Task: estimate the DFT-HSE06 result for Mg3Nb6O11 (P-3m1).
Answer: calculated band gap 1.22 eV

Measurements on Zn3InGaO6 (amorphous) find an optical gap of 2.95 eV (298 K, nominal target composition, film Zn content differs, Tauc plot).
Q: What does DFT-HSE06 give for Zn3InGaO6 (R3m)?
A: The calculated band gap is 2.80 eV.

In experiments on Nb4 O15 Sr5 (P-3c1), the optical gap is 4.04 eV (at an unstated temperature, from the onset of diffuse reflectance, on a powder).
Q: What does DFT-HSE06 give for Nb4 O15 Sr5 (P$\bar{3}$c1)?
A: The calculated band gap is 4.39 eV.

Task: estimate the r2SCAN+rVV10 result for Ba3 Cu1 Pd2 (Pnma).
Answer: calculated band gap 0.00 eV

In experiments on V2O5 (Pmmn), the optical gap is 2.2 eV (orthorhombic, single crystal, optical absorption edge).
Q: What does DFT-HSE06 give for α-V$_{2}$O$_{5}$ (Pmmn)?
A: The calculated band gap is 3.26 eV.

Q: What does G0W0 with spin-orbit coupling give for Cd4 Hg1 O5 (R$\bar{3}$m)?
A: The calculated band gap is 1.05 eV.

In experiments on B2O3 (P3121), the band gap is 9.0 eV (α, hexagonal).
Task: estimate the DFT-HSE06 result for α-B$_{2}$O$_{3}$.
Answer: calculated band gap 8.47 eV

Q: What does r2SCAN+rVV10 give for O4 Sr2 Ta1 (I4/mmm)?
A: The calculated band gap is 0.00 eV.

Q: What does DFT-HSE06 give for Ga1 Si1 Tc1 (I4/mmm)?
A: The calculated band gap is 0.00 eV.

Q: What does DFT-HSE06 give for Li2 O3 Si1 (Cmc2$_{1}$)?
A: The calculated band gap is 7.21 eV.

Q: What does DFT-HSE06 give for Ag2 Ge1 S2 Te1 (Imm2)?
A: The calculated band gap is 0.97 eV.

Task: estimate the G0W0 with spin-orbit coupling result for Au1 Rb2 Sb1 (Cmcm).
Answer: calculated band gap 2.01 eV

Q: What does DFT-HSE06 give for Cr15 O88 Se1 Ta16 (R3m)?
A: The calculated band gap is 3.18 eV.

Task: estimate the DD-r2SCANH with spin-orbit coupling result for Bi1 Li1 O6 Si2 (C2/c).
Answer: calculated band gap 5.73 eV

Task: estimate the HSEsol result for O6 Sn3 W1 (C2/c).
Answer: calculated band gap 2.67 eV

Q: What does GW (G₀W₀@r2SCAN) give for As1 In1 Te1 Zn1 (Pmn2$_{1}$) (start: r²SCAN)?
A: The calculated band gap is 1.32 eV.

Task: estimate the HSEsol result for Lu2 O5 Zr1 (P$\bar{1}$).
Answer: calculated band gap 5.07 eV

Q: What does DFT-HSE06 give for Hf1 Mo1 O4 (Cmmm)?
A: The calculated band gap is 1.10 eV.

Q: What does r2SCANh give for Be8 Cd8 P31 Sb1 Sn16 (P1)?
A: The calculated band gap is 1.54 eV.

Task: estimate the DFT-r2SCAN result for As1 K1 Mn1 (P4/nmm).
Answer: calculated band gap 1.34 eV

Experiment gives Ge1 O4 Zn2 (R-3) a band gap of 4.4 eV (powder, diffuse reflectance).
Task: estimate the r2SCANh result for Ge1 O4 Zn2 (R$\bar{3}$).
Answer: calculated band gap 3.73 eV

In experiments on Sb2Se3 (Pnma), the band gap is 1.2 eV (orthorhombic, 0 K, approximate).
Q: What does DD-RSH-CAM with spin-orbit coupling give for orthorhombic Sb2Se3 (Pnma)?
A: The calculated band gap is 1.26 eV.

Task: estimate the DFT-HSE06 result for Cu2ZnSnS4 (I-42m).
Answer: calculated band gap 1.19 eV

Task: estimate the DFT-HSE06 result for Ca4 Hf4 O11 (Pm).
Answer: calculated band gap 1.52 eV

Q: What does r2SCAN+D4 give for As1 Sb2 Te2 (C2/m)?
A: The calculated band gap is 0.00 eV.

Task: estimate the DFT-HSE06 result for Ag1 Cs3 Eu4 Mo8 O32 (C2).
Answer: calculated band gap 2.74 eV

Q: What does DFT-HSE06 give for Ca1 Cl8 Li6 (Fm$\bar{3}$m)?
A: The calculated band gap is 7.50 eV.

Task: estimate the DFT-HSE06 result for ferberite (FeWO$_{4}$) (P2/c).
Answer: calculated band gap 2.01 eV

Q: What does DFT-HSE06 give for K2SnCl6 (P21/c)?
A: The calculated band gap is 4.24 eV.

Task: estimate the DFT-HSE06 result for Ca1 Ir2 P2 (P3$_{2}$21).
Answer: calculated band gap 0.75 eV

Task: estimate the DFT-HSE06 result for Ba1 Cl3 H1 (P2$_{1}$/c).
Answer: calculated band gap 6.84 eV

Task: estimate the DFT-HSE06 result for Hf3TiO8 (I-42m).
Answer: calculated band gap 5.25 eV